orthorhombic Ba2In2O5 by G0W0 with spin-orbit coupling => calculated bandgap 2.6 eV [experiment: optical gap 2.94 eV (at an unstated temperature, by diffuse reflectance spectroscopy, on a polycrystal)]
Bi2GeTe4 (space group R-3m), (0001) surface by RPBE => DFT (RPBE) adsorption energy for H* 1.34 eV
ScNbNi2Sn2(101) (space group #122), NSP calculation by r²SCAN => surface energy per unit area 2.0 J m-2
ZnBeTe2 (space group I-42d), (110) surface, slab: large by the study of adsorption in HSE06+D4 (starting from r²SCAN+rVV10's structures) => ΔE_ads(CO) at the HSE06-D4 level -0.86 eV
cubic perovskite LaCuO3 by r²SCAN+U => magnetic moment 0.0 Bohr magnetons per atom
YPt2B (space group P6222), (20-23) surface by r²SCAN => surface energy per unit area 2.0 J m-2
Bi12In3TiO28 (space group #1) by r²SCAN => bulk modulus 103 GPa
Li2SnSe3 (space group #9) by r²SCAN+rVV10 => magnetic moment 0.0 Bohr magnetons per atom
Mg5Rh6Ge(101) (space group #71) by r²SCAN => surface energy per unit area 1.9 J m-2
CoIrSb4C6O6F26 (space group #1) by HSE06 => calculated bandgap 4.1 eV
ZnBeGe2N4 (space group #82), Al_i by MS2 (remark: with one Be atom pushed out of its site) => effective volume of one added aluminum atom 19.5 Å3
BaO3 (space group #41) by r²SCAN+rVV10 => ρ 4.69 g cm⁻³, formation energy ΔEcp relative to the most competing phases 111 meV per atom, cohesive energy per atom 4.22 eV/atom
La2Ir2Be (space group C2/c) by r²SCAN => bulk modulus 102 GPa
alpha-Pt12Si5 by r²SCAN => elastic shear modulus 46 GPa, elastic modulus 129 GPa
CsCl-type TaMo(211) by r²SCAN+rVV10 => surface energy per unit area 3.6 J m-2
CaScSb(001) (space group #139), slab: large by r²SCAN => O adsorption energy (r2SCAN) -0.49 eV
Mg4TeO7 (space group #216) by HSE06 with spin-orbit coupling where it matters, over all directions => CBM effective mass 0.34 mₑ
AgAsO3 (space group P-1) by r²SCAN => ρ 5.26 g cm⁻³, formation energy ΔEcp relative to the most competing phases 48 meV per atom, cohesive energy per atom 3.76 eV/atom
InI (space group #63) by r²SCAN+rVV10 => elastic shear modulus 11 GPa, elastic modulus 27 GPa
Y6GeS4(013) (space group #63) by r²SCAN+rVV10 => WF 3.6 eV
CuPd(CN)4 (space group #63) by r²SCAN+rVV10 => formation enthalpy 0.4 eV/atom
MnCr2S4 (space group #12) by HSE06 => calculated bandgap 1.9 eV
ordered NbW0.5Mo0.5 (space group #71), H_i by revTPSS (remark: in a cell of 8 atoms) => binding energy of a single interstitial H atom -0.08 eV, effective volume of one added hydrogen atom 3.3 Å3
Sc4BSe3(201) (space group #65) by RPBE => DFT (RPBE) adsorption energy for O* -1.848 eV
BaCu9Sn4(103) (space group #140) by r²SCAN => surface energy per unit area 1.0 J m-2
YHfSn (space group #139) by PBEsol => atomic volume 25 Å³/atom
Sc2Hf3N4 (space group #164) by r²SCAN => largest atomic magnetic moment 0.12 μ_B, μ_0M_s 0.00 T, absolute value of the spin polarization at EF 0.00 %, energy change from FM to the most stable non-FM ordering -17 meV per magnetic atom
YGe2 (space group Cmmm), (010) surface by r²SCAN (remark: on the first side of (010), next to Ge and Y) => dissociation barrier of adsorbed N2 (r2SCAN) 2.09 eV, r2SCAN N2(g) dissociative chemisorption barrier 1.87 eV, E_ads(dissociated N2, adjacent fragments, r2SCAN) 0.24 eV, ETS(N2 dissociation, r²SCAN) 1.870 eV
Cu6ZnGe (space group P4/mmm) by r²SCAN+rVV10 => Wulff-averaged surface energy 1.608 J m-2, flatness of the Wulff polyhedron 1, elongation ratio of the Wulff shape 1, sphericity of the Wulff shape 0.94, ΔEf (5 nm particle) 0.122 eV/atom
Co3In2O8 (space group #12) by r²SCAN (remark: the magnetic order is undecided) => magnetic moment 0.1 Bohr magnetons per atom
ScHf4N5 (space group #166) by PBEsol => ρ 12.14 g cm⁻³, formation energy ΔEcp relative to the most competing phases 13 meV per atom, density of states at the Fermi energy 0.28 per eV per atom
Cs2TiO(P2O7) (space group Pnma) by r²SCAN => magnetic moment 0.0 Bohr magnetons per atom